- C<sub>14</sub>H<sub>13</sub>AgBF<sub>4</sub>N<sub>5</sub> (P-1, No. 2): r2SCAN+rVV10 formation energy -0.37 eV/atom
- SrMg3Au (P21/m): DFT (r2SCAN) formation energy -0.35 eV/atom
- BaCd2(PO4)2 (R-3): DFT (r2SCAN) formation energy -2.40 eV/atom
- BiAlY<sub>4</sub> (F-43m, No. 216): DFT (r2SCAN) formation energy -0.49 eV/atom
- FeSeO4·H2O (C2/c): r2SCAN+U formation energy -1.12 eV/atom
- ZnNiMg<sub>2</sub>Ba (P4/mmm, No. 123): DFT (r2SCAN) formation energy -0.08 eV/atom
- ZnIrRhV (F-43m, No. 216): DFT (r2SCAN) formation energy -0.46 eV/atom
- Zn<sub>5</sub>Ir<sub>2</sub>La<sub>5</sub> (C2/m, No. 12): DFT (r2SCAN) formation energy -0.48 eV/atom
- Pd<sub>2</sub>IrLa<sub>8</sub> (C2/m, No. 12): DFT (r2SCAN) formation energy -0.48 eV/atom
- UEuI<sub>6</sub> (C2/c, No. 15): r2SCAN+rVV10 formation energy -1.38 eV/atom
- PaGaRbBr<sub>6</sub> (P-31c, No. 163): r2SCAN+rVV10 formation energy -1.50 eV/atom
- PtY (Cmcm, No. 63): DFT (r2SCAN) formation energy -1.34 eV/atom [experiment: PtY (Pnma): formation enthalpy -208 kJ/mol (powder, direct synthesis calorimetry at 1473 K)]
- In<sub>2</sub>Mg (Immm, No. 71): DFT (r2SCAN) formation energy -0.08 eV/atom
- Zn<sub>4</sub>Au<sub>3</sub>MgLa<sub>2</sub> (P-4m2, No. 115): DFT (r2SCAN) formation energy -0.56 eV/atom
- Sr2ScPd4Ga3 (P-4m2): DFT (r2SCAN) formation energy -0.76 eV/atom
- Al<sub>3</sub>CuY (Pnma, No. 62): DFT (r2SCAN) formation energy -0.46 eV/atom